orthorhombic HfWS₄ (Imma)
functional: r²SCAN
V/N: 20.3 Å³/atom

trigonal ordered Hf₀.₇₅Zr₀.₂₅Se₂ (P-3m1)
functional: PBE+D3(BJ)
V/N: 24.3 Å³/atom

ScGaAl2O6 (Cm)
functional: GGA-PBEsol
V/N: 10.7 Å³/atom

Si2CGe (Pmn21)
functional: GFN1-xTB (tight binding)
V/N: 17.0 Å³/atom

tetragonal Al₂CuAg (P4mm)
functional: PET-OMat-S (machine-learned potential)
V/N: 15.3 Å³/atom

zinc-blende CdTe (F-43m)
functional: BLYP
V/N: 38.8 Å³/atom
lab value: volume 34.01 Å³/atom (diffraction)

tetragonal Mg₂LaKO₄ (P4/mmm)
functional: GGA-PBEsol
V/N: 14.5 Å³/atom

orthorhombic PtCoGeSi (Pmc2₁)
functional: GGA-PBEsol
V/N: 13.8 Å³/atom

monoclinic Nb₅HfN₆ (C2/m)
functional: GGA-PBE
V/N: 11.0 Å³/atom

orthorhombic GeSi₅ (Imm2)
functional: MACE-MPA-0 (machine-learned potential)
V/N: 20.9 Å³/atom

monoclinic Bi₂SbAsSe₃Te₃ (Pm)
functional: PET-OMat-S+D3(BJ) (machine-learned potential)
V/N: 28.9 Å³/atom

tetragonal Zn₃SiO₅ (P4/nmm)
functional: rigid-ion Morse (force field)
V/N: 10.4 Å³/atom

orthorhombic Ni₂Si (Pnma)
functional: GGA-PBEsol
V/N: 10.6 Å³/atom
lab value: volume 10.87 Å³/atom (diffraction)

Co3Fe2Ni (Pmm2)
functional: EAM (force field)
V/N: 11.2 Å³/atom

rhombohedral ordered Na₁.₅Li₀.₅SbNbO₆ (R3)
functional: MACE-MPA-0 (machine-learned potential)
V/N: 11.9 Å³/atom

Ga5Sb2P2As (P1)
functional: PET-OMat-S+D3(BJ) (machine-learned potential)
V/N: 23.8 Å³/atom

trigonal AlYIn₂N₄ (P3m1)
functional: GGA-PBEsol
V/N: 14.8 Å³/atom

monoclinic ordered Si₀.₅Sn₀.₂₅Ge₀.₂₅ (P2₁/m)
functional: GFN1-xTB (tight binding)
V/N: 24.9 Å³/atom

β-Li₂SO₄
functional: r²SCAN
V/N: 11.7 Å³/atom
lab value: volume 11.70 Å³/atom (diffraction)

HfZrAl6 (Cmcm)
functional: MACE-MPA-0 (machine-learned potential)
V/N: 17.0 Å³/atom

Si2GeN4 (P21/m)
functional: GGA-PBE
V/N: 11.3 Å³/atom

YInSc2AlGaN6 (C2)
functional: MACE-MPA-0 (machine-learned potential)
V/N: 11.5 Å³/atom

orthorhombic VTiSi₄ (F222)
functional: PET-MAD-S 1.6 (machine-learned potential)
V/N: 13.1 Å³/atom

trigonal ordered Zn₀.₅Hg₀.₅S₀.₅Te₀.₁₂₅Se₀.₃₇₅ (P3m1)
functional: GGA-PBE
V/N: 25.9 Å³/atom

monoclinic ordered Mg₀.₂Zn₀.₈O (Cm)
functional: GGA-PBEsol
V/N: 11.8 Å³/atom

tetragonal AlAgTe₂ (I-42d)
functional: GGA-PBEsol
V/N: 29.9 Å³/atom
lab value: volume 29.31 Å³/atom (diffraction)

hexagonal ordered Ta₀.₅Nb₀.₅N (P-6)
functional: SevenNet-0 (machine-learned potential)
V/N: 11.7 Å³/atom

orthorhombic ordered YAl₀.₅In₀.₅N₂ (Pmm2)
functional: revPBE
V/N: 13.1 Å³/atom

rhombohedral ordered In₀.₅Al₁.₅O₃ (R3)
functional: MACE-MPA-0 (machine-learned potential)
V/N: 9.7 Å³/atom

rhombohedral GeSb₂Te₄ (R3m)
functional: LDA
V/N: 29.8 Å³/atom

monoclinic TaBiS₂Se₂ (Cm)
functional: PBE+D3(BJ)
V/N: 23.9 Å³/atom

monoclinic ordered Zn₀.₈Cd₀.₂S₀.₈Se₀.₂ (Cm)
functional: r²SCAN
V/N: 21.2 Å³/atom